DFT results

When the (010) surface of Tl5F3Br2 in C2/m (8.6 Å film) is calculated with PBEsol, the mean nearest-neighbour (NN) spacing is 2.609 Å, the film thickness measured between the outermost atomic centers is 7.700 Å and the minimum interatomic distance is 2.403 Å.
We ran r²SCAN on Ba substituting for La (site 4 of 4) in La4Au3Ag in Pm (1 in 16) and found that its lattice parameter along the a axis is 5.962 Å, its lattice parameter b is 4.912 Å, its length of lattice vector c is 7.688 Å, its ⟨d⟩ from the doped site to its 7 NNs is 3.327 Å and its volume change per atom is 1.033 %.
When a (100)-oriented LaAg₂Si₂ surface in #139 (4.3 Å thick film) is calculated with SCAN+rVV10, the E_vac − EF is 3.76 eV.
When SbTeSe in #12 is calculated with HSE12s, the effective mass of electrons is 0.23 m0.
We ran HSE06 on MoWRh6Al4 in I4/mmm and found that its formation enthalpy is -0.95 eV/atom.
We ran r²SCAN on a Cl_O center (next to 4 La) in La₂Ir₂O₇ in #227 (substituted fraction x = 1/28) and found that its density of states within about 0.4 eV of the Fermi energy is 0.401 states/eV per atom.
When a neutral Zn vacancy (site 1 of 2) in Cd3Hg3Zn2Se8 in Cmm2 (32-atom cell, from the pure elements) is calculated with r2SCAN+D3(BJ) (remark: doubtful: it includes the strain energy of another functional's geometry), the E_f is 3.41 eV.
In the lab, MoS2 (R3m) shows a volume of 17.73 Å³/atom (diffraction). We ran rev-vdW-DF2 on 3R-MoS₂ and found that its average volume per atom is 17.8 Å^3/atom.
When a Te_V center in zircon-type LuVO₄ in #141 (substituted fraction x = 1/8) is calculated with r2SCAN+rVV10, the ΔE_sub is 7.59 eV.
We ran rMS-RPBEl on Ca₂Pd₂Ge in #15 (remark: doubtful: it includes the strain energy of another functional's geometry) and found that its formation enthalpy is -0.75 eV/atom.
We ran PBEsol on the (010) surface of AgCu6 in Immm (3.5 Å film) and found that its E_vac − EF is 4.69 eV.
When the (11-20) surface of Si3CGe2 in P3m1 (7.3 Å film) is calculated with rev-vdW-DF2, the density of states within about 0.2 eV of the Fermi energy is 0.173 states/eV per atom.
When MgCd₂Ga in #63 is calculated with r²SCAN (remark: doubtful: it relaxed to a cell whose proportions differ from the given one's by over 8%), the calculated band gap Eg is 0.00 eV.
We ran PET-OMat-S (machine-learned potential) on Al substituting for As in Sc4AsTe3 in Cmmm (1 in 4) and found that its ΔE_sub is 2.49 eV.
We ran BLYP+SOC on the (001) surface of MnSi2 in I4/mmm (11.0 Å film) and found that its E_vac − EF is 4.20 eV.
When a 2D sheet of HfTeSe₄ in #10 (layer count 1) is calculated with HSE06+D3(BJ), the ionization potential is 5.91 eV.
We ran r²SCAN on a neutral V_Hg center (site 4 of 5) in CdHg₅Te₆ in #156 (simulation box of 36 atoms) and found that its calculated HOMO-LUMO energy gap ΔEHL is 0.000 eV.
When a (001)-oriented ScNiP surface in #62 (7.0 Å thick film) is calculated with r²SCAN, the specific surface energy is 2.03 J/m^2.
When the (010) surface of CdZnSeTe in Cc (8.6 Å film) is calculated with PET-OMAD-S (machine-learned potential), the specific surface energy is 0.31 J/m^2.
When Hf₂Zr₂Ni₃As₈ in #115 is calculated with r2SCAN+rVV10, the density of states within about 0.4 eV of the Fermi energy is 0.398 states/eV per atom.
We ran r²SCAN on Fe₃Pd₂Ni₂ in #2 and found that its average volume per atom is 12.6 Å^3/atom.
We ran HSE06 on Rb₂PdCl₃I in #38 and found that its lattice parameter along the a axis is 4.516 Å, its lattice parameter b is 11.25 Å, its length of lattice vector c is 10.01 Å, its mass density is 3.332 g/cm3, its mean nearest-neighbour (NN) spacing is 2.673 Å and its average distance between each Cl atom and its closest neighbour is 2.329 Å.
When a (100)-oriented Zr₄NiGe surface in #97 (13.0 Å thick film) is calculated with LDA, the density of states within about 0.2 eV of the Fermi energy is 1.243 states/eV per atom.
When Sc2CF2 in P-3m1 is calculated with PET-MAD-S 1.6+D3(BJ) (machine-learned potential), the lowest zone-centre optic mode frequency (negative when imaginary) is 188.3 cm^-1.
We ran PBEsol on a neutral Sc-on-Au antisite in ScAu4Zn3 in P4/mmm (32-atom cell) and found that its density of states within about 0.4 eV of the Fermi energy is 0.393 states/eV per atom.
We ran r²SCAN on Li₂AlGaTe₂Se₂ in #1 and found that its average volume per atom is 26.4 Å^3/atom.
We ran r²SCAN on an Au_Pt center (site 2 of 4) in TiPt₄Ni₃Si₈ in #6 (substituted fraction x = 1/8) and found that its ΔE_sub is 1.75 eV.
When a (0001) film of Mn2Bi3 (about 9 Å thick) is calculated with PBEsol, the lattice parameter along the a axis is 6.888 Å, the mean nearest-neighbour (NN) spacing is 2.666 Å and the height difference Δz between the highest and lowest atoms is 8.065 Å.
We ran PBEsol on a neutral Sb vacancy in CrPt6Sb in P4/mmm (32-atom cell) and found that its density of states within about 0.4 eV of the Fermi energy is 1.033 states/eV per atom, its DOS spin polarization near EF is 44.47 % and its maximum site-projected spin moment is 2.772 Bohr magnetons.
We ran LDA+U on a (11-20)-oriented BaMnPtO₆ surface in #149 (10.2 Å thick film) and found that its net magnetization is 0.22 μB per atom.
We ran r²SCAN on the (10-10) surface of Pd6InBi2 in P-62m (6.5 Å film) and found that its E_vac − EF is 4.33 eV.
We ran AM05 on Bi₂CuO₄ in #130 (remark: not the ground state; doubtful: it includes the strain energy of another functional's geometry) and found that its formation enthalpy is -0.98 eV/atom.